First-principles data

GGA-PBE gives rhombohedral Li6Ni2Tl3 in R-3m an atomic volume of 16.3 Å^3/atom.
Experimentally, unstrained SiO2 (P6222) has a volume of 13.23 Å³/atom (diffraction). CHGNet 0.3.0 (machine-learned potential) predicts that hexagonal silicon(IV) oxide in P6_222 (+1% uniaxial strain along [0001]) has an atomic volume of 14.1 Å^3/atom.
In experiments on TiC (Fm-3m), the volume is 10.13 Å³/atom (diffraction). GGA-PBE predicts that rock-salt TiC in Fm-3m has an atomic volume of 10.2 Å^3/atom.
r²SCAN predicts that orthorhombic Y2Sc2InGa2N7 in Imm2 (+2% biaxial strain in the (010) plane) has an atomic volume of 12.3 Å^3/atom.
Measurements on unstrained AlTaO4 (C2/m) find a volume of 11.73 Å³/atom (diffraction). SevenNet-0 (machine-learned potential) predicts that monoclinic aluminum orthotantalate in C2/c (+1.5% biaxial strain in the (001) plane) has an atomic volume of 9.8 Å^3/atom.
Experimentally, Li2AgAl (F-43m) has a volume of 16.00 Å³/atom (diffraction). GGA-PBEsol predicts that cubic Li2AgAl in Fm-3m has an atomic volume of 14.7 Å^3/atom.
LDA predicts that hexagonal WVP2I2 in P-6m2 has an atomic volume of 20.2 Å^3/atom.
MACE-MPA-0 (machine-learned potential) predicts that HfV2H4 in I41/a (+2% biaxial strain in the (100) plane) has an atomic volume of 8.4 Å^3/atom.